Calculated properties

* intermetallic Mg$_3$Cu$_2$In (No. 123), (001) in-plane biaxial strain of -1.5%: DFT (LDA) calculated energy gap 0.00 eV
* Ca2HFCl2 (P-4m2): hybrid DFT (HSE06) calculated direct band gap 5.753 eV, hole conductivity effective mass (directional harmonic mean) 1.345 m₀
* InGa3P2Sb2 (R3m): vdW-DF2 (remark: without LO-TO splitting) top zone-centre optical mode 306 1/cm
* BeCd$_2$S$_2$Se (No. 44): DFT (r2SCAN) (remark: without LO-TO splitting) top zone-centre optical mode 503 1/cm
* CsPdBr3 (C2/m), +3% biaxial strain in the (100) plane: DFT (PBEsol) lowest optical phonon frequency at Γ (imaginary shown as negative) 15.57 1/cm
* rock-salt cadmium(II) selenide, (001) in-plane biaxial strain of +1%: PET-OMat-S (machine-learned potential) E(ε) − E(0) 1.627 meV/atom, half-trace of the in-plane stress tensor (compression negative) 1.086 GPa
* hafnium scandium gallium antimonide (HfSc$_3$Ga$_4$Sb$_4$) (No. 107): r2SCAN-L density of electronic states g(E) within roughly 0.4 eV on either side of the Fermi level 0.448 states/eV per atom
* CsVOBrCl$_3$ (No. 1), (100) in-plane biaxial strain of -2%: DFT (LDA) E(ε) − E(0) 1.506 meV/atom, half-trace of the in-plane stress tensor (compression negative) -0.515 GPa
* zirconium vanadium tungsten nitride (Zr$_4$VWN$_6$) (No. 12): DFT (PBEsol) (remark: not the ground state) net spin moment 0.13 μB per atom
* CrB-type nickel monoboride: MS2 density of electronic states g(E) within roughly 0.2 eV on either side of the Fermi level 0.269 states/eV per atom, mean Fermi speed 4.847 10⁵ m/s
* Sn7Ge3Pb2 (P3m1): DFT (PBEsol) θ$_D$ from elastic constants 189.2 K
* lanthanum titanium nitride (LaTiN$_2$) (No. 123), in the unit cell of LaMoN$_2$: PBEsol+DMFT largest long-lived d-shell local moment in the paramagnetic state 0.052 Bohr magnetons, largest equal-time local magnetic moment of any d shell 1.379 Bohr magnetons, m*/m$_{band}$ 1.095
* ordered Rb$_2$Se$_{0.5}$Te$_{0.5}$ (No. 123), in the unit cell of K$_4$SeTe: evGW@r2SCAN calculated energy gap 4.22 eV
* CoNbO3 (R-3): BLYP (remark: not the ground state; doubtful: it includes the strain energy of another functional's geometry) E$_{form}$ -1.96 eV atom⁻¹
* Cu$_2$CdGeSe$_4$ (copper cadmium germanium selenide) (No. 82), in the unit cell of Cu$_2$ZnGeSe$_4$: DFT (PBEsol) calculated energy gap 0.00 eV; vs observed: unstrained Cu2CdGeSe4 (stannite, I-42m): band gap = 1.29 eV (300 K, indirect)
* InAlB$_2$P$_4$ (No. 6): hybrid DFT (HSE06) calculated direct band gap 0.993 eV
* MoNb2Ru3 (P4/mmm): PET-OMat-S (machine-learned potential) second-order elastic constant C$_{44}$ 51.02 GPa, Poisson's ratio (Hill) 0.390, longitudinal sound speed in the polycrystalline material 5.461 km/s, speed of sound (shear waves, polycrystal) 2.316 km/s, θ$_D$ from elastic constants 311.4 K
* intermetallic Hf$_4$PtPd (No. 123): DFT (r2SCAN) calculated energy gap 0.00 eV
* intermetallic VPd$_2$Pt (No. 123), (100) in-plane biaxial strain of -2.4%: DFT (r2SCAN) volume per atom 14.3 Å³/atom
* intermetallic Ir$_4$Ni$_2$AlIn$_5$ (No. 139): hybrid DFT (HSE06) calculated energy gap 0.00 eV
* LiAlSe2 (P-4m2): vdW-DF-C09 calculated energy gap 2.33 eV; vs observed: LiAlSe2 (Pna21): band gap = 3.6 eV (powder, optical band gap)
* Ag$_2$Ga$_2$GeO$_6$ (No. 12): PET-OMAD-S (machine-learned potential) volume per atom 12.7 Å³/atom
* ZnIn$_2$S$_2$Se$_2$ (No. 1), at a pressure of 6 GPa: DFT (PBEsol) (remark: without LO-TO splitting) top zone-centre optical mode 339 1/cm
* ordered AlAs$_{0.5}$Sb$_{0.5}$ (No. 25): Hartree-Fock+SOC calculated energy gap 6.17 eV